First-principles data

HSEsol gives a neutral Ge vacancy (4-fold site) in Sr2ZnGa4Ge3 [P-4m2] (40-atom cell) a density of states within about 0.4 eV of the Fermi level of 0.247 states/eV per atom. HSE06+D3(BJ) predicts that a Hf-for-Nb substitution in NbTe5 [Cmcm] (1/6 substitution) (remark: doubtful: the cells may differ in a second way, such as a distortion that only some of them made, so their differences needn't come from the stated change) has a density of states within about 0.4 eV of the Fermi level of 0.269 states/eV per atom. AM05 predicts that Sc3Si5 [P31m] has a density of states within about 0.4 eV of the Fermi level of 0.360 states/eV per atom. DFT (LDA) gives L21 AlCo2Ta a density of states within about 0.4 eV of the Fermi level of 0.796 states/eV per atom, a spin polarisation near the Fermi level of -5.79 % and a largest spin moment on one atom of 0.711 μB. In experiments on it, the ordered moment is 0.75 μB (for Co). hybrid DFT (HSE06) gives LaNiRhSbSn [Cmme] a density of states within about 0.4 eV of the Fermi level of 0.430 states/eV per atom. DFT (r2SCAN) gives an As-for-In substitution in Cu3Au-type InPt3 (12.5% As doping) a density of states within about 0.4 eV of the Fermi level of 0.614 states/eV per atom. r2SCAN+D3(BJ)-ATM gives a neutral Cu-site vacancy in ClCu6InO8 [Fm-3m] (32-atom supercell) a density of states within about 0.4 eV of the Fermi level of 0.419 states/eV per atom. DFT-PBEsol gives Mg substituting for Ge in FeGe2 [I4/mcm] (1 in 16) a density of states within about 0.4 eV of the Fermi level of 0.528 states/eV per atom, a spin polarisation near the Fermi level of -28.81 %, a net spin moment of the cell of 8.919 μB and a largest spin moment on one atom of 1.294 μB. rVV10 predicts that a neutral W-site vacancy (site 2 of 3) in S9SeTa2W3 [R3m] (45-atom supercell) has a density of states within about 0.4 eV of the Fermi level of 0.319 states/eV per atom. DFT-PBEsol predicts that a Sb-for-As substitution in AsNi5 [C2/m] (1/6 substitution) has a density of states within about 0.4 eV of the Fermi level of 1.310 states/eV per atom. SOGGA gives Ag2F5Zn [Cmcm] a density of states within about 0.4 eV of the Fermi level of 0.494 states/eV per atom. hybrid DFT (HSE06) predicts that a neutral Ba-site vacancy (site 2 of 2) in Ba2GeNi [R3m] (28-atom supercell) has a density of states within about 0.4 eV of the Fermi level of 0.653 states/eV per atom. hybrid DFT (HSE06) gives Ni3Si4 [P-1] a density of states within about 0.4 eV of the Fermi level of 0.252 states/eV per atom. r2SCAN+D3(BJ)-ATM predicts that Ag2NbPd5 [I4/mmm] has a density of states within about 0.4 eV of the Fermi level of 0.438 states/eV per atom. hybrid DFT (HSE06) gives AgTi12Zn3 [P4/mmm] a density of states within about 0.4 eV of the Fermi level of 0.890 states/eV per atom. DFT (r2SCAN) gives CoRu3Si4Y2 [P-4m2] a density of states within about 0.4 eV of the Fermi level of 0.445 states/eV per atom.